DFT results

Q: What does DFT-PBEsol give for the (100) surface of Mn2Fe5Co (space group I4mm) (7.9 Å film)?
A: The net magnetic moment is 2.02 μB/atom.

Task: estimate the HISS result for a (010)-oriented M'-gadolinium orthotantalate surface (5.5 Å film).
Answer: net magnetic moment 1.17 μB/atom

Task: estimate the DFT (r2SCAN) result for a (110)-oriented AlAu3Mn2 surface (space group P4mm) (9.5 Å film).
Answer: net magnetic moment 1.45 μB/atom

Task: estimate the rVV10 result for VWNb2S8 (space group Pmm2) (remark: doubtful).
Answer: net magnetic moment 0.15 μB/atom

Task: estimate the hybrid DFT (HSE06) result for ordered CoNiGe0.5Si1.5 (space group Fmm2).
Answer: net magnetic moment 0.15 μB/atom

Task: estimate the DFT (LDA) result for Ti2WCo (space group Cmmm).
Answer: net magnetic moment 0.00 μB/atom

Experimentally, GaNiFeMn (F-43m) has a saturation moment per atom of 0.8625 μB (5 K, SQUID magnetometry).
Q: What does DFT (LDA) give for GaNiFeMn (space group F-43m)?
A: The net magnetic moment is 1.00 μB/atom.

Task: estimate the DFT-PBEsol result for the (110) surface of NbMnFeAl (space group F-43m) (6.2 Å film).
Answer: net magnetic moment 0.57 μB/atom